compound, space group, system, theory, remark, V/N [Å3/atom], experimental value
Al₆P₅As, "P-4m2, #115", 3 GPa, PBEsol, -, 20.2, -
YScAl₂N₄, "R-3m, #166", -, PBEsol, -, 10.5, -
TiTaC₂, "Pmmn, #59", +2.4% [100] uniaxial strain, MACE-MPA-0 (machine-learned potential), -, 10.8, -
Ti₄CN₃, "C2/m, #12", biaxially strained by -1.2% in the (001) plane, PBEsol, -, 9.3, -
BaSb₂, "P2₁/m, #11", -, PBEsol, -, 33.7, -
ZnTaNbO₆, "P4₂nm, #102", -, PET-OMat-S (machine-learned potential), -, 11.9, -
ordered Ta₀.₅Nb₀.₅C, "C2/m, #12", -, PBEsol, -, 11.0, -
ZnGa₂S₄, "P-42m, #111", -, PBEsol+D3(BJ), -, 19.7, -
ordered Mg₀.₅Cd₀.₅Te, "P3m1, #156", biaxially strained by -0.75% in the (0001) plane, PET-MAD-S 1.6 (machine-learned potential), -, 34.2, -
ordered Ta₀.₂₅Nb₀.₇₅C, "Pmmm, #47", -, r2SCAN, -, 11.2, -
Ga₆N₅P, "P-6m2, #187", -, LDA, -, 16.3, -
Zr₂AgC, "P6₃/mmc, #194", biaxially strained by -1% in the (0001) plane, PET-OMat-S (machine-learned potential), -, 17.2, -
LiZnN, "P-43m, #215", -, PET-MAD-S 1.6 (machine-learned potential), -, 10.0, LiZnN (F-43m): volume = 9.67 Å³/atom (diffraction)
ZrPdSn, F-43m, +1.5% biaxial strain in the (111) plane, r2SCAN, -, 21.9, unstrained ZrPdSn (F-43m): volume = 21.05 Å³/atom (diffraction)
Mg2CdZnO4, P3m1, P3m1 order with 10% unlike pairs, PBE, -, 13.3, -
Hg₂ZnTe₃, "C2, #5", biaxially strained by -2% in the (100) plane, PBE, -, 31.1, -
rock-salt TiN, "Fm-3m, #225", -, PBE, -, 9.6, volume = 9.49 Å³/atom (diffraction)
ordered Hf₀.₈Zr₀.₂N, "Immm, #71", biaxially strained by +1.5% in the (001) plane, PBEsol, -, 11.6, -
vacancy-ordered double perovskite Rb₂SnCl₆, "Fm-3m, #225", -, SevenNet-l3i5+D3(BJ) (machine-learned potential), -, 28.9, volume = 28.94 Å³/atom (diffraction)
TiSiC₂, "P3m1, #156", biaxially strained by +1.6% in the (11-20) plane, MACE-MPA-0 (machine-learned potential), -, 11.9, -
NiCu₂, "Fm-3m, #225", -, r2SCAN, -, 13.2, -
Y₂PtZn, "P4/mmm, #123", biaxially strained by +1% in the (001) plane, BLYP, -, 22.9, -
V₂InO₄, "Fd-3m, #227", -, SevenNet-l3i5 (machine-learned potential), not the ground state, 12.4, -
ordered W₀.₅Mo₀.₅S₀.₅Se₁.₅, "P3m1, #156", -, GFN1-xTB (tight binding), -, 18.7, -